Computed values

compound	symmetry	system	theory	calculated band gap [eV]	lab value
AlCl3	C2/m	-	LDA	5.0	-
InSc2N3	Immm, no. 71	-	r2SCAN	1.5	-
PtSn4-type Sn4Ir(110) surface	-	d_slab = 5.6 Å	WC	0.0	bulk Sn4Ir (I41/acd): band gap 0 eV (a metal, no gap)
PtSnS2Se2	Pm, no. 6	2D form, thickness of 3 layers	HSE06@PBE	1.3	-
GaSbP6(11-20) surface	R3m, no. 160	d_slab = 10.9 Å	PBEsol	0.0	-
Bi2Sb2SeTe5	C2/m, no. 12	2D form, thickness of 2 layers	rev-vdW-DF2	0.4	-
Zn3SeTe2	P3m1, no. 156	-	HSE06@PBE	1.4	-
MoSeTe	R3m	sheet, 1 layer	PBE+D3(BJ)	1.4	-
GeCSi14	Pm, no. 6	-	PBE	0.0	-
CuPt	-	thin film exposing the (11-20) face, approx. thickness: 10 Å, orientation: {110} (parent cubic basis), substitution: Ag for outermost Cu	AM05	0.0	-
ZnSnSe2	R3m, no. 160	2D form, 1 ML	HSE03	1.8	-
BiSbSeSTe	P2/m, no. 10	-	HSE06@PBE	1.0	-